{"formula": "Au2Ag6Sb", "sg": "Immm", "case": "(010) surface, 8.7 Å film", "xc": "DFT (PBEsol)", "density of states within about 0.2 eV of the Fermi level [states/eV per atom]": 0.299}
{"formula": "tetragonal MnPd3Ga2", "sg": "P4/mmm", "xc": "HSE06 hybrid DFT", "density of states within about 0.2 eV of the Fermi level [states/eV per atom]": 0.320, "spin polarisation near the Fermi level [%]": -11.66, "largest spin moment on one atom [μB]": 4.436}
{"formula": "Mg2LaZn2", "case": "(100) film, about 9 Å thick (on the ordered crystal's own axes), with Y for the outermost La", "xc": "HISS", "density of states within about 0.2 eV of the Fermi level [states/eV per atom]": 0.538}
{"formula": "cubic lutetium polonide", "sg": "Fm-3m", "case": "(110) surface plane, 10.9 Å thick layer", "xc": "DFT (PBEsol)", "density of states within about 0.2 eV of the Fermi level [states/eV per atom]": 0.930}
{"formula": "orthorhombic CaPtAl", "sg": "Pnma", "case": "(100) surface plane, 3.5 Å thick layer", "xc": "DFT (PBEsol)", "remark": "doubtful", "density of states within about 0.2 eV of the Fermi level [states/eV per atom]": 0.621}
{"formula": "tetragonal BaMn2Bi2", "sg": "I4/mmm", "xc": "r2SCAN meta-GGA", "remark": "not the ground state", "density of states within about 0.2 eV of the Fermi level [states/eV per atom]": 0.739, "spin polarisation near the Fermi level [%]": -52.22, "largest spin moment on one atom [μB]": 4.088, "lab value": "ordered moment 3.83 μB (ThCr2Si2-type, single crystal, for Mn, 4 K, single-crystal neutron diffraction)"}
{"formula": "γ-LiFeO2", "sg": "I41/amd", "case": "(001) surface, 8.1 Å film", "xc": "r2SCAN meta-GGA", "density of states within about 0.2 eV of the Fermi level [states/eV per atom]": 0.187, "spin polarisation near the Fermi level [%]": -66.29, "largest spin moment on one atom [μB]": 4.127}
{"formula": "Co2Ga2Sn", "sg": "P-3m1", "case": "(0001) surface, 14.6 Å film", "xc": "DFT (PBEsol)", "density of states within about 0.2 eV of the Fermi level [states/eV per atom]": 0.756}
{"formula": "Ta2NbAl2", "case": "(100) film, about 14 Å thick (on the ordered crystal's own axes)", "xc": "DFT (PBEsol)", "density of states within about 0.2 eV of the Fermi level [states/eV per atom]": 0.632}
{"formula": "monoclinic La6Co2N", "sg": "C2/m", "case": "(010) surface plane, 5.7 Å thick layer", "xc": "HSE06 hybrid DFT", "density of states within about 0.2 eV of the Fermi level [states/eV per atom]": 0.752}
{"formula": "tetragonal CaPtCuGa2", "sg": "I-4m2", "case": "(100) surface plane, 4.1 Å thick layer", "xc": "vdW-DF-cx", "remark": "doubtful", "density of states within about 0.2 eV of the Fermi level [states/eV per atom]": 0.519}
{"formula": "monoclinic Hf2TaSSe5", "sg": "Cm", "xc": "r2SCAN+D3(BJ)", "density of states within about 0.2 eV of the Fermi level [states/eV per atom]": 0.312}
{"formula": "monoclinic LaPtGeSi", "sg": "P2_1/m", "xc": "r2SCAN+D3(BJ)-ATM+SOC", "density of states within about 0.2 eV of the Fermi level [states/eV per atom]": 0.341}
{"formula": "monoclinic silver(II,III) oxide", "sg": "P2_1/c", "case": "(010) surface plane, 13.8 Å thick layer", "xc": "vdW-DF-C09", "density of states within about 0.2 eV of the Fermi level [states/eV per atom]": 0.533}
{"formula": "Ag2Cu2In", "sg": "R-3m", "xc": "r2SCAN meta-GGA", "density of states within about 0.2 eV of the Fermi level [states/eV per atom]": 0.273}
{"formula": "orthorhombic YHfNi2Al4", "sg": "Amm2", "case": "(010) surface plane, 4.1 Å thick layer", "xc": "r2SCAN+rVV10", "density of states within about 0.2 eV of the Fermi level [states/eV per atom]": 0.807}
{"formula": "MgGa5", "sg": "C2/m", "case": "(110) surface, 14.7 Å film", "xc": "HSE06 hybrid DFT", "density of states within about 0.2 eV of the Fermi level [states/eV per atom]": 0.312}
{"formula": "tetragonal zirconium monosulfide", "sg": "P4/nmm", "case": "(100) surface plane, 5.4 Å thick layer", "xc": "DFT (PBEsol)", "remark": "doubtful: the cell's symmetry or starting geometry may have kept it from a lower structure", "density of states within about 0.2 eV of the Fermi level [states/eV per atom]": 0.985}
{"formula": "orthorhombic Mg3Pd3Ga2", "sg": "Cmcm", "case": "(001) surface plane, 19.6 Å thick layer", "xc": "DFT (PBEsol)", "density of states within about 0.2 eV of the Fermi level [states/eV per atom]": 0.337}
{"formula": "tetragonal CaScSb", "sg": "I4/mmm", "xc": "r2SCAN-L", "density of states within about 0.2 eV of the Fermi level [states/eV per atom]": 1.079}
{"formula": "MgFeIr2", "sg": "Fm-3m", "xc": "PBEsol+SOC", "density of states within about 0.2 eV of the Fermi level [states/eV per atom]": 0.530, "largest spin moment on one atom [μB]": 3.052, "largest orbital moment on one atom, in size [μB]": 0.114}
{"formula": "cubic CuPtSb", "sg": "F-43m", "xc": "BLYP", "density of states within about 0.2 eV of the Fermi level [states/eV per atom]": 0.468, "mean Fermi velocity [10⁵ m/s]": 8.595}
{"formula": "YAg8", "sg": "I4/mmm", "case": "(110) surface, 18.6 Å film", "xc": "HSE06 hybrid DFT", "density of states within about 0.2 eV of the Fermi level [states/eV per atom]": 0.386}
{"formula": "tetragonal Hf3Se2", "sg": "I4/mmm", "case": "two-dimensional (2D) nanosheet, 3-layer-thick film", "xc": "MS0", "density of states within about 0.2 eV of the Fermi level [states/eV per atom]": 0.302}
{"formula": "tetragonal La2ZnIn", "sg": "P4/mmm", "case": "(110) surface plane, 13.3 Å thick layer", "xc": "r2SCAN meta-GGA", "density of states within about 0.2 eV of the Fermi level [states/eV per atom]": 0.986}
{"formula": "orthorhombic ZrPtGe", "sg": "Pnma", "case": "(001) surface plane, 7.7 Å thick layer", "xc": "r2SCAN meta-GGA", "density of states within about 0.2 eV of the Fermi level [states/eV per atom]": 0.601}
{"formula": "orthorhombic HfNb2Sb", "sg": "Cmcm", "case": "(001) surface plane, 3.6 Å thick layer", "xc": "r2SCAN meta-GGA", "density of states within about 0.2 eV of the Fermi level [states/eV per atom]": 1.142}
{"formula": "trigonal Eu2O2S", "sg": "P-3m1", "xc": "DFT-LDA", "density of states within about 0.2 eV of the Fermi level [states/eV per atom]": 1.976, "spin polarisation near the Fermi level [%]": 100, "largest spin moment on one atom [μB]": 6.087}
{"formula": "TaPd3", "sg": "Pmmn", "case": "(100) surface, 11.3 Å film", "xc": "DFT-LDA", "density of states within about 0.2 eV of the Fermi level [states/eV per atom]": 0.540}
{"formula": "hexagonal MgYPd", "sg": "P-62m", "xc": "GAM", "density of states within about 0.2 eV of the Fermi level [states/eV per atom]": 0.826}
{"formula": "LaAg2Zn2", "case": "(100)-oriented slab, thickness ≈ 8 Å, indices referred to the ordered cell, Cu substituted for the outermost Ag", "xc": "SOGGA", "remark": "doubtful", "density of states within about 0.2 eV of the Fermi level [states/eV per atom]": 0.605}
{"formula": "rhombohedral TiZrTaSe6", "sg": "R3", "case": "two-dimensional (2D) nanosheet, 1L", "xc": "MGGAC", "remark": "doubtful", "density of states within about 0.2 eV of the Fermi level [states/eV per atom]": 0.460}